DFT results

crystal & symmetry & case & functional & remark & volume per atom [Å3/atom] & measured \\
\hline
CdHg4STe4 & #44 & - & SOGGA11 & - & 36.5 & - \\
Ca5MgSSe5 & #8 & - & DFT-PBEsol & - & 24.0 & - \\
Hf2V3Ag & R-3m & - & DFT-PBEsol & - & 16.3 & - \\
PdTi5 & #65 & +2% [100] uniaxial strain & MACE-MPA-0 (machine-learned potential) & - & 16.6 & - \\
Ga2Pd3 & #139 & - & SCAN+rVV10 & - & 14.3 & - \\
Al2BaGe2 & #139 & - & BEEF-vdW & doubtful: it relaxed to a cell whose proportions differ from the given one's by over 8% & 24.1 & volume = 23.56 Å³/atom (diffraction) \\
CuS2Sc & #166 & - & DFT-HSE06 & - & 22.0 & CuS2Sc (P3m1): volume = 18.40 Å³/atom (diffraction) \\
Ge4TaV & #2 & - & HSE12 & - & 15.1 & - \\
Cd4MgTe5 & #82 & - & DFT-r2SCAN & - & 34.9 & - \\
NSb & #12 & - & HSE06+D3(BJ) & - & 29.4 & - \\
Ba2CrNbO2S4 & #139 & - & DFT-HSE06 & not the ground state & 19.3 & - \\
NiYZn4 & #187 & - & DFT-r2SCAN & - & 15.8 & - \\